First-principles data

Calculations on Cd5Hf4Zn2 [P2/m] with SevenNet-l3i5 (machine-learned potential) (remark: without LO-TO splitting) yield an ω_max(Γ) of 192 1/cm.

Calculations on BN5Sc3Y [Imm2] with MACE-MPA-0 (machine-learned potential) yield a lowest optical phonon frequency at Γ (imaginary shown as negative) of -523.2 1/cm.

Calculations on Ag2Cu4Pt [Imm2] (+2.4% axial strain in the [100] direction) with PET-OMAD-S (machine-learned potential) yield a V/N of 13.5 Å3/atom.

With SOGGA, we obtain for CuFeNb3 [Fmmm] an electronic DOS in a window of about ±0.2 eV centered on the Fermi energy of 1.215 states/eV per atom.

With MS-PBEl, we obtain for U2Pd2Sn [P4/mbm] (remark: doubtful: it includes the strain energy of another functional's geometry) a ΔEf of -0.13 eV/atom.

Calculations on Al2C2Cr3 [Cmmm] (constrained to the Cr3Al2B2 lattice) with DFT (r2SCAN) yield a magnetization M of 0.35 μB/atom.

Calculations on AsSb [P21/m] with PBEsol+D3(BJ) yield an electronic DOS in a window of about ±0.2 eV centered on the Fermi energy of 0.199 states/eV per atom and a Fermi-surface average of vF of 6.065 10⁵ m/s.

Calculations on Cu3GeP6Si2 [C2] with DFT (LDA) (remark: doubtful: it includes the strain energy of another functional's geometry) yield a ΔEf of -0.14 eV/atom.

Calculations on ordered In0.4Al0.6P0.2As0.8 [Imm2] with PET-OMat-S (machine-learned potential) (remark: without LO-TO splitting) yield an ω_max(Γ) of 386 1/cm.

Calculations on AlAs3GaIn [P3m1] with DFT-PBEsol yield a G_Hill of 34.37 GPa, a Hill Young's modulus EH of 87.52 GPa, an elastic stiffness constant C11 of 115.8 GPa, an elastic stiffness constant C12 of 41.52 GPa, an elastic stiffness constant C13 of 34.26 GPa and an elastic stiffness constant C33 of 127.3 GPa.

With SevenNet-0 (machine-learned potential), we obtain for BaGaPd [P2_1/c] a bulk modulus B0 of 27 GPa.

Calculations on Cd2HgS3 [I4/mmm] with DFT (LDA) yield a ΔEf of -0.56 eV/atom.

Calculations on NbO8Ti2V [Cmm2] with DFT-PBEsol yield a magnetization M of 0.16 μB/atom.

With DFT (r2SCAN), we obtain for L12 AuCu3 (remark: doubtful) a Fermi-surface average of vF of 8.810 10⁵ m/s.

Calculations on Mg4CuGa [I422] (+2.4% biaxial strain in the (110) plane) with PET-OMAD-S (machine-learned potential) yield a strain energy of 5.557 meV per atom and a mean biaxial stress (tension positive) of 1.978 GPa.

Calculations on HfNbSe4 [P-3m1] with optB88-vdW yield a ΔEf of -1.12 eV/atom.

Calculations on Mo4Se3 [R-3m] with PET-OMAD-S (machine-learned potential) yield a V/N of 16.4 Å3/atom.

With DFT-PBEsol, we obtain for Al4Pd5Y [P4/mmm] (constrained to the ScPd5Al4 lattice) a G_Hill of 54.55 GPa, a Hill Young's modulus EH of 148.3 GPa, an elastic stiffness constant C11 of 202.0 GPa, an elastic stiffness constant C12 of 157.7 GPa, an elastic stiffness constant C13 of 155.4 GPa and an elastic stiffness constant C33 of 249.1 GPa.

With DFT-PBEsol, we obtain for Ag7Tl [Fm-3m] (remark: without LO-TO splitting) an ω_max(Γ) of 165 1/cm.

Calculations on barium metastannate [R-3] (at a pressure of 10 GPa) with PET-OMat-S (machine-learned potential) yield a V/N of 15.2 Å3/atom. As measured, BaSnO3 (Pm-3m) at ambient pressure has a volume of 13.87 Å³/atom (diffraction).

Calculations on aluminum orthotantalate [P1] (constrained to the GaTaO4 lattice) with hybrid DFT (HSE06) yield a calculated VBM–CBM gap of 4.54 eV.

Calculations on Ga3Al5N7As [P3m1] with DFT-PBEsol yield a 589 nm reflectivity of 13.61 %, a real part of the complex refractive index at 589 nm of 1.918, an absorption index k at 589 nm of 0.605, a real part of the complex refractive index at 193 nm of 2.430 and an absorption index k at 193 nm of 1.294.

Calculations on C17H10FN3O2 [P-1] (at a pressure of 1.5 GPa) with HSE06+D3(BJ) yield a V/N of 9.0 Å3/atom. Experimentally, C17H10FN3O2 (P-1) at ambient pressure has a volume of 10.26 Å³/atom (293 K, diffraction).

With DFT (r2SCAN), we obtain for Ba5Ga5Sn [P-6m2] ((0001) biaxial strain, ε = -1.2%) a strain perpendicular to the (0001) plane of 0.732 %.